Calculated properties

| Crystal | Space group | Case | measured | Method | Cell volume per atom [Å³/atom] |
|---|---|---|---|---|---|
| Bi2Se3 (bismuth selenide) | C2/m, monoclinic | at 1 GPa | Bi2Se3 (R-3m) at ambient pressure: volume 28.38 Å³/atom (diffraction) | HSE06+D3 | 28 |